DFT results

At the r2SCAN level, a (100) slab of Sr4MgZnN4 (Cmmm) (5.4 Å film) shows a surface energy σ of 0.54 J/m².

According to PBE, N substituting for O (next to 2 Ir and 1 Ru) in HfRu2IrO8 (P2/m) (12.5% N) has a DOS near E_F (about ±0.4 eV) of 0.547 states/eV per atom.

According to HSE06@PBE, a two-dimensional crystal of Sn2SSe3 (Pm) (1 layer) (remark: doubtful) has an electron affinity χ of 5.16 eV.

At the PBE level, the N_O defect in TeO2 (P43212) (1 in 16) shows an a of 4.991 Å, a cell length c of 7.596 Å, an average nearest-neighbor distance at the doped site of 1.993 Å and a relative variation of the volume per atom of 0.192 %.

At the r2SCAN level, TiSnGe4Si2O16 (Pmm2) shows an electron effective mass of 1.36 m_e.

According to PBEsol, TaNbTe8 (P422) (remark: doubtful: the cell and its end members may not have kept one structure) has an energy relative to the composition-weighted average of NbTe4 and TaTe4 in their P4/mcc forms of -0.849 meV per atom.

At the r2SCAN level, the (11-20) surface of KSn2AsBr2 (P-6m2) (4.2 Å film) shows an average nearest-neighbor distance ⟨d_NN⟩ of 2.872 Å, an extent of the slab's atomic coordinates along the surface normal of 2.098 Å and a minimum nearest-neighbour distance of 2.770 Å.

At the LDA level, a sheet of GeSb2Se2Te2 (R3m) (1 layer) (remark: doubtful) shows a VBM depth below vacuum of 4.90 eV.

According to LDA, a two-dimensional crystal of PtS2 (P-3m1) (3 layers) has a m_h* (harmonic average over directions) of 0.648 m_e.

According to PBEsol, MgCd2ZnO4 (P3m1) has a volume per atom of 14.0 Å^3/atom.

At the PBE level, the Ge_Si× defect (site 3 of 3) in Ge5Si3 (P3m1) (32-atom cell, Si-rich) shows a formation energy of -0.09 eV.

At the LDA level, a two-dimensional crystal of WMoSe2Te2 (Cm) (2 layers) shows a VBM depth below vacuum of 5.13 eV.

At the PBEsol level, a (11-20) slab of AlCu (P-6m2) (12.4 Å film) shows a DOS near E_F (about ±0.2 eV) of 0.298 states/eV per atom.

At the PBE level, the (11-20) surface of EuGe2 (P6/mmm) (6.6 Å film) (remark: doubtful) shows a DOS near E_F (about ±0.2 eV) of 1.123 states/eV per atom and a degree of spin polarisation around E_F of 61.95 %.

According to PBE0@PBE, a two-dimensional crystal of Ga2TeSe (P-3m1) (1 layer) has a computed energy gap of 2.64 eV. In experiments on GaTe0.5Se0.5 (alloy, monoclinic, C2/m), the band gap is 1.8 eV (nanostructure, photoluminescence).

At the PBE level, the Ga_Si defect in LaMn2Si2 (I4/mmm) (1 in 10) shows a substitutional energy of 0.91 eV.